At the PBEsol level, Pb2ZrTiO6 [P4mm] (+1.5% uniaxial strain along [100]) shows a calculated bandgap energy of 1.6 eV.

At the PBE level, tetragonal TiNbCuRuAl₄ [P-4m2, #115] (+1.5% uniaxial strain along [100]) shows a c of 16.04 Å, a D_calc of 5.611 g/cm³, an average distance from each atom to its closest neighbor of 2.732 Å, a shortest bond length from Nb to its first coordination sphere of 2.733 Å, a longest Nb bond length in the first coordination shell of 2.884 Å and a strain averaged over the two transverse directions of -0.543 %.

According to r2SCAN, a sheet of CuAlPBr (remark: doubtful) has a density of states within about 0.2 eV of the Fermi energy of 0.468 states/eV per atom.

According to PET-OMAD-S (machine-learned potential), tetragonal KCuO [I4/mmm, #139] has a volume of 19 A^3/atom. Experimentally, it has a volume of 19.82 Å³/atom (diffraction).